Calculated properties

formula & symmetry & functional & result & observed \\
\hline
LiScNiPb & F-43m, #216 & GGA-PBEsol & C44 72.82 GPa; isotropic Poisson ratio (VRH) 0.236; longitudinal wave velocity of the polycrystalline aggregate 4.502 km s⁻¹; polycrystalline transverse sound velocity 2.648 km s⁻¹; Debye characteristic temperature from elastic data 347.2 K & - \\
LiIrIn2 & Fm-3m & GGA-PBEsol & C44 76.90 GPa; isotropic Poisson ratio (VRH) 0.336; longitudinal wave velocity of the polycrystalline aggregate 4.078 km s⁻¹; polycrystalline transverse sound velocity 2.026 km s⁻¹; Debye characteristic temperature from elastic data 264.6 K & - \\
TlHBr2 & I4/mcm, #140 & MACE-MPA-0 (machine-learned potential) & C44 4.96 GPa; isotropic Poisson ratio (VRH) 0.326; longitudinal wave velocity of the polycrystalline aggregate 2.171 km s⁻¹; polycrystalline transverse sound velocity 1.104 km s⁻¹; Debye characteristic temperature from elastic data 118.0 K & - \\
Ba2Au2SnAs & P-6m2, #187 & MACE-MPA-0 (machine-learned potential) & C44 22.36 GPa; isotropic Poisson ratio (VRH) 0.265; longitudinal wave velocity of the polycrystalline aggregate 3.001 km s⁻¹; polycrystalline transverse sound velocity 1.696 km s⁻¹; Debye characteristic temperature from elastic data 179.8 K & - \\
Sc2HfAu2 & P-3m1 & PET-MAD-S 1.6 (machine-learned potential) & C44 37.13 GPa; isotropic Poisson ratio (VRH) 0.374; longitudinal wave velocity of the polycrystalline aggregate 3.824 km s⁻¹; polycrystalline transverse sound velocity 1.718 km s⁻¹; Debye characteristic temperature from elastic data 206.2 K & - \\
LaPd2Ga & R-3m, #166 & PET-OMat-S (machine-learned potential) & C44 20.76 GPa; isotropic Poisson ratio (VRH) 0.350; longitudinal wave velocity of the polycrystalline aggregate 3.783 km s⁻¹; polycrystalline transverse sound velocity 1.819 km s⁻¹; Debye characteristic temperature from elastic data 220.7 K & - \\
HfPdCuIn & F-43m, #216 & GGA-PBEsol & C44 80.01 GPa; isotropic Poisson ratio (VRH) 0.370; longitudinal wave velocity of the polycrystalline aggregate 4.242 km s⁻¹; polycrystalline transverse sound velocity 1.927 km s⁻¹; Debye characteristic temperature from elastic data 254.1 K & - \\
NiCuIn4 & I422 & PET-OMat-S (machine-learned potential) & C44 12.09 GPa; isotropic Poisson ratio (VRH) 0.403; longitudinal wave velocity of the polycrystalline aggregate 3.290 km s⁻¹; polycrystalline transverse sound velocity 1.329 km s⁻¹; Debye characteristic temperature from elastic data 167.0 K & - \\
Mg4PdAl & I422, #97 & PET-OMat-S (machine-learned potential) & C44 29.55 GPa; isotropic Poisson ratio (VRH) 0.355 & - \\
CaMgZn2In & I-4m2 & PET-MAD-S 1.6 (machine-learned potential) & C44 30.39 GPa; isotropic Poisson ratio (VRH) 0.301; longitudinal wave velocity of the polycrystalline aggregate 4.175 km s⁻¹; polycrystalline transverse sound velocity 2.226 km s⁻¹; Debye characteristic temperature from elastic data 264.5 K & - \\
TiIrGe & P-6m2, #187 & PET-OMat-S (machine-learned potential) & C44 49.37 GPa; isotropic Poisson ratio (VRH) 0.337; longitudinal wave velocity of the polycrystalline aggregate 4.906 km s⁻¹; polycrystalline transverse sound velocity 2.433 km s⁻¹; Debye characteristic temperature from elastic data 327.6 K & TiIrGe (Pnma): Debye temperature 399 K (polycrystal, calorimetric, T^3 term of low-temperature specific heat) \\
CaMgSbI & R-3m, #166 & PET-OMat-S+D3(BJ) (machine-learned potential) & C44 10.18 GPa; isotropic Poisson ratio (VRH) 0.264 & - \\
W2V4C5Si & P3m1, #156 & PET-OMat-S (machine-learned potential) & C44 137.4 GPa; isotropic Poisson ratio (VRH) 0.272; longitudinal wave velocity of the polycrystalline aggregate 7.422 km s⁻¹; polycrystalline transverse sound velocity 4.151 km s⁻¹; Debye characteristic temperature from elastic data 630.1 K & - \\
SrCaLi2P2 & P-3m1, #164 & PET-OMAD-S (machine-learned potential) & C44 40.68 GPa; isotropic Poisson ratio (VRH) 0.191; longitudinal wave velocity of the polycrystalline aggregate 5.831 km s⁻¹; polycrystalline transverse sound velocity 3.605 km s⁻¹; Debye characteristic temperature from elastic data 436.6 K & - \\
zinc germanium nitride & R3m, #160 & PET-MAD-S 1.6 (machine-learned potential) & C44 78.61 GPa; isotropic Poisson ratio (VRH) 0.266; longitudinal wave velocity of the polycrystalline aggregate 6.812 km s⁻¹; polycrystalline transverse sound velocity 3.846 km s⁻¹; Debye characteristic temperature from elastic data 563.8 K & - \\
SrMgAg5 & I-4m2, #119 & PET-MAD-S 1.6 (machine-learned potential) & C44 19.41 GPa; isotropic Poisson ratio (VRH) 0.319; longitudinal wave velocity of the polycrystalline aggregate 3.529 km s⁻¹; polycrystalline transverse sound velocity 1.820 km s⁻¹; Debye characteristic temperature from elastic data 220.8 K & - \\